DFT results

Calculations on a neutral Nb vacancy (next to 6 Mn, 6 Nb and 2 Ru) in Nb6Mn5Ru (Immm) (24-atom cell) with N12 yield a near-Fermi-level density of states (DOS, window half-width ≈ 0.4 eV) of 0.757 states/eV per atom.
With GAM, we obtain for the (11-20) facet of TiNbAlN (#187) (4.5 Å thick layer) (remark: doubtful: it includes the strain energy of another functional's geometry) a surface energy per unit area of 2.5 J/m².
Calculations on Ti2Cu3Al (#65) with AM05 yield a near-Fermi-level density of states (DOS, window half-width ≈ 0.2 eV) of 0.838 states/eV per atom, a spin polarisation near the Fermi level of 6.71 % and a maximum local spin moment of 0.519 Bohr magnetons.
Calculations on BaAuSn (#194) with r2SCAN+SOC yield a formation enthalpy of -0.8 eV per atom.
With SOGGA, we obtain for the (110) facet of La4Pd2Sn5 (#12) (4.3 Å thick layer) (remark: doubtful: it includes the strain energy of another functional's geometry) a surface energy per unit area of 1.2 J/m².
Calculations on the (100) facet of Ti2VC3 (#139) (7.5 Å thick layer) with HSE06 (remark: doubtful: it includes the strain energy of another functional's geometry) yield a surface energy per unit area of 3.7 J/m².
With PBEsol, we obtain for Nb2Ni (I4/mcm) a near-Fermi-level density of states (DOS, window half-width ≈ 0.4 eV) of 1.057 states/eV per atom.
With PBEsol, we obtain for a neutral Pt-on-Cu antisite defect in MoPt9Cu2 (#123) (pure-element reservoirs, 48-atom supercell) a formation energy of 0.5 eV.
With PBEsol, we obtain for a neutral C interstitial in Zr2N (P-3m1) (27-atom cell) a near-Fermi-level density of states (DOS, window half-width ≈ 0.4 eV) of 0.645 states/eV per atom.
With PBEsol, we obtain for Ti5CrRh4 (P4/mmm) a wavenumber of the lowest-lying optical phonon at the Brillouin zone centre (negative if imaginary) of 42.08 cm⁻¹.
With HSE06, we obtain for the (110) facet of Hf3Co2Cu (#123) (4.4 Å thick layer) (remark: doubtful: it includes the strain energy of another functional's geometry) a surface energy per unit area of 1.6 J/m².
With HSEsol, we obtain for the (110) facet of Sc8C2O (#12) (16.8 Å thick layer) (remark: doubtful: it includes the strain energy of another functional's geometry) a surface energy per unit area of 1.5 J/m².
With MACE-MPA-0 (machine-learned potential), we obtain for WRu2Ni2 (#42) a G_H of 97.33 GPa, a VRH Young's modulus of 259.4 GPa, a second-order elastic constant C11 of 391.7 GPa, a second-order elastic constant C12 of 175.1 GPa, a second-order elastic constant C13 of 218.6 GPa and a second-order elastic constant C33 of 317.5 GPa.
Calculations on CsScCdBr6 (#149) with PBEsol yield a second-order elastic constant C33 of 14.30 GPa, a second-order elastic constant C44 of 5.08 GPa, a VRH Poisson's ratio of 0.340, a longitudinal acoustic velocity (polycrystalline average) of 2.322 km s⁻¹, an isotropic aggregate V_S of 1.143 km s⁻¹ and a Debye temperature (elastic) of 113.8 K.
Calculations on the (110) facet of PtAu3 (#123) (6.1 Å thick layer) with PET-OMat-S (machine-learned potential) yield a surface energy per unit area of 1.1 J/m².
Calculations on a neutral Ru monovacancy in Zr3RuFe2 (#123) (supercell of 24 atoms) with r2SCAN yield a near-Fermi-level density of states (DOS, window half-width ≈ 0.4 eV) of 0.798 states/eV per atom, a spin polarisation near the Fermi level of -23.21 %, a net spin magnetisation per cell of 5.872 Bohr magnetons and a maximum local spin moment of 1.863 Bohr magnetons.
With r2SCAN, we obtain for rhombohedral BaBiO3 an atomic volume of 17 Å³ per atom. In experiments on BaBiO3 (R-3), the volume is 16.52 Å³/atom (diffraction).
With HISS, we obtain for a neutral P-on-Pt antisite (next to 3 Sb) in La2Pt2SbP (P3m1) (24-atom cell) a near-Fermi-level density of states (DOS, window half-width ≈ 0.4 eV) of 0.357 states/eV per atom.
Calculations on a (10-10) thin film of Zr6PdSe2 (approximately 13 Å thick, indexed in the ordered unit cell, with Hf on the outermost Zr sites) with LDA yield a vacuum work function of 3.3 eV.
Calculations on Na4H8InBO8Cl2 (#115) with PBEsol yield a formation enthalpy of -1.5 eV per atom.
Calculations on the (10-10) facet of YScSe2 (#164) (9.9 Å thick layer) with HSE06 (remark: doubtful) yield a near-Fermi-level density of states (DOS, window half-width ≈ 0.2 eV) of 0.545 states/eV per atom.
With PBEsol, we obtain for Mn substituting for Al in fluorite-type PtAl2 (Fm-3m) (1 in 16) an energy of substitution of 1.6 eV.
With rev-vdW-DF2, we obtain for a sheet of Mg3Sn5O8 (Cmm2) (2 layers) (remark: doubtful) an electron affinity (EA) of 3.5 eV.
With HSEsol, we obtain for the (001) surface of Se (Cmcm) (11.3 Å film) (remark: doubtful: it includes the strain energy of another functional's geometry) a surface energy per unit area of -0.3 J/m². In the lab, Se (P3121) shows a mean surface energy of 0.291 J/m² (sessile drop).
With r2SCAN-L, we obtain for BaMo3Te3 (P63/m) an atomic volume of 26 Å³ per atom.
With PBEsol, we obtain for Au incorporated on the Ru sublattice (site 1 of 2) in Ru4RhAl5 (#123) (1/16 substitution) a near-Fermi-level density of states (DOS, window half-width ≈ 0.4 eV) of 0.552 states/eV per atom.
Calculations on Pb2GeSe4 (#40) with HSE06 yield a calculated electronic band gap of 1.9 eV. As measured, Pb2GeSe4 (I-43d) has a band gap of 1.42 eV (optical).
With WC, we obtain for hexagonal MgB2 a calculated electronic band gap of 0.0 eV. Experiment gives it a band gap of 0 eV (a metal, no gap).
Calculations on the (0001) facet of Rh (#166) (6.5 Å thick layer) with PBEsol yield a calculated electronic band gap of 0.0 eV. As measured, bulk Rh (Fm-3m) has a band gap of 0 eV (a metal, no gap).
Calculations on N incorporated on the O sublattice (next to 1 Cu) in Ba2CuO3 (#71) (16.7% N substitution) with r2SCAN yield a unit cell dimension a of 3.838 Å, a unit-cell edge length b of 4.107 Å, a unit cell dimension c of 13.07 Å, a mean distance between the dopant and the closest atom of 1.854 Å and a relative change in volume per atom of 0.902 %.
With HSE12, we obtain for CoI2O6 (#4) a maximum local spin moment of 2.733 Bohr magnetons.
With N12, we obtain for a neutral Pt monovacancy in TaRu2Pt (#123) (supercell of 32 atoms) a near-Fermi-level density of states (DOS, window half-width ≈ 0.4 eV) of 0.847 states/eV per atom.